First-principles data

When Nb3W2Mo2 [R-3m, rhombohedral] is calculated with GGA-PBEsol, the lowest zone-center optical phonon frequency (negative if imaginary) is 137.8 cm⁻¹, the 300 K lattice-scattering resistivity in the basal plane is 4.834 uOhm cm, the e-ph resistivity at room temperature (I ∥ c) is 5.523 uOhm cm, the e-ph coupling constant is 0.244 and the electron MFP at room temperature is 16.76 nm. We ran r2SCAN meta-GGA on Sc2MgSe4 [R3m, rhombohedral] and found that its lowest zone-center optical phonon frequency (negative if imaginary) is 47.37 cm⁻¹, its average high-frequency dielectric constant is 6.509 and its directionally averaged long-wavelength refractive index is 2.551. We ran r²SCAN+rVV10 on GeIBr [C2/m, monoclinic] and found that its lowest zone-center optical phonon frequency (negative if imaginary) is 40.12 cm⁻¹. When SrCr2Sb2 [P-3m1, trigonal] is calculated with PET-OMat-S (machine-learned potential), the lowest zone-center optical phonon frequency (negative if imaginary) is 65.61 cm⁻¹. When Al6NP2As3 [P3m1, trigonal] is calculated with r2SCAN meta-GGA, the lowest zone-center optical phonon frequency (negative if imaginary) is 52.04 cm⁻¹. We ran GGA-PBEsol on K2LiGaF6 [Fm-3m] (on the lattice of K2LiAlF6) and found that its lowest zone-center optical phonon frequency (negative if imaginary) is 95.42 cm⁻¹. We ran HSE06 hybrid DFT on α-germanium telluride (+1.5% shear strain between [0001] and [1-100]) and found that its lowest zone-center optical phonon frequency (negative if imaginary) is 104.8 cm⁻¹. When Te4Bi3AsSe2 [Cm, monoclinic] is calculated with rVV10, the lowest zone-center optical phonon frequency (negative if imaginary) is 34.52 cm⁻¹. We ran rVV10 on 2H-tungsten ditelluride (+1.6% uniaxial strain along [0001], other dimensions held) and found that its lowest zone-center optical phonon frequency (negative if imaginary) is 18.45 cm⁻¹. When half-Heusler TaFeSb (+1.6% biaxial strain in the (111) plane) is calculated with GGA-PBEsol, the lowest zone-center optical phonon frequency (negative if imaginary) is 176.1 cm⁻¹, the mean phonon thermal conductivity κph at a temperature of 300 K is 25.40 W m-1 K-1, the lattice thermal conductivity perpendicular to the c axis at room temperature is 25.39 W m-1 K-1, the lattice thermal conductivity κL along c at room temperature is 25.40 W m-1 K-1 and the lattice thermal conductivity (κxx + κyy + κzz)/3 at room temperature with one isotope per element is 25.60 W m-1 K-1. Measurements on unstrained TaFeSb (F-43m) find a thermal conductivity of 8.8 W/(m K) (polycrystal, 295 K, laser flash). When TiSiC2 [P-4m2, tetragonal] (at 10 GPa) is calculated with GGA-PBEsol, the lowest zone-center optical phonon frequency (negative if imaginary) is 249.3 cm⁻¹, the mean phonon thermal conductivity κph at a temperature of 300 K is 68.06 W m-1 K-1, the lattice thermal conductivity perpendicular to the c axis at room temperature is 84.67 W m-1 K-1 and the lattice thermal conductivity (κxx + κyy + κzz)/3 at room temperature with one isotope per element is 72.48 W m-1 K-1. We ran r2SCAN meta-GGA on NbFe2In [Fm-3m] (+1% biaxial strain in the (110) plane) and found that its lowest zone-center optical phonon frequency (negative if imaginary) is 186.5 cm⁻¹. When ordered Hg0.75Mg0.25S0.5Se0.5 [Cmm2, orthorhombic] is calculated with GGA-PBEsol, the lowest zone-center optical phonon frequency (negative if imaginary) is 17.54 cm⁻¹. We ran GGA-PBEsol on SrCaAuGa [R3m, rhombohedral] and found that its lowest zone-center optical phonon frequency (negative if imaginary) is 76.61 cm⁻¹, its 300 K lattice-scattering resistivity in the basal plane is 28.94 uOhm cm, its e-ph resistivity at room temperature (I ∥ c) is 54.30 uOhm cm, its e-ph coupling constant is 0.427 and its electron MFP at room temperature is 6.030 nm. When Ca2Mg3Al [R-3m, rhombohedral] is calculated with PET-OMAD-S (machine-learned potential), the lowest zone-center optical phonon frequency (negative if imaginary) is 119.9 cm⁻¹. We ran rVV10 on CN6O [Pnma] (at 4 GPa) and found that its lowest zone-center optical phonon frequency (negative if imaginary) is 42.70 cm⁻¹.